Task: estimate the DFT-LDA result for a two-dimensional (2D) nanosheet of SnGeS2Se2 in Pm, no. 6 (1 layer) (remark: doubtful: it includes the strain energy of another functional's geometry).
Answer: formation energy -0.26 eV/atom

Q: What does PET-OMAD-S (machine-learned potential) give for Nb3B2 in P4/mbm, no. 127?
A: The formation energy is -0.69 eV/atom.

Task: estimate the GGA-PBEsol result for the point defect Ge_{Si}^0 (next to 1 Ge, 4 Si and 5 W) in W2GeSi3 in P2/m, no. 10 (24-atom cell, from the pure elements).
Answer: formation energy 0.74 eV

Q: What does DFT-LDA give for Se substituting for Cl in TaAsCl in P-6m2 (1 in 8)?
A: The density of states within about 0.4 eV of the Fermi level is 0.465 states/eV per atom.

Task: estimate the GGA-PBE result for the point defect Te_{Sb} in wurtzite GaSb in P63mc, no. 186 (5.56% Te).
Answer: lattice constant a 4.413 Å, lattice constant c 7.196 Å, mean distance from the doped site to its 4 nearest neighbours 2.798 Å and change in volume per atom 1.117 %

Task: estimate the GGA-PBEsol result for a (11-20)-oriented surface of CuCaP in P63/mmc, no. 194 (6.0 Å film).
Answer: ionization energy 4.15 eV

Q: What does PET-OMat-S (machine-learned potential) give for AuCo in P4/mmm, no. 123?
A: The volume is 14.6 Å³/atom.

Q: What does HSE06@PBE give for a (10-10)-oriented surface of CdS in P63/mmc, no. 194 (9.9 Å film)?
A: The theoretical band gap is 1.35 eV.
Experiment gives bulk CdS (P63mc) a band gap of 2.42 eV.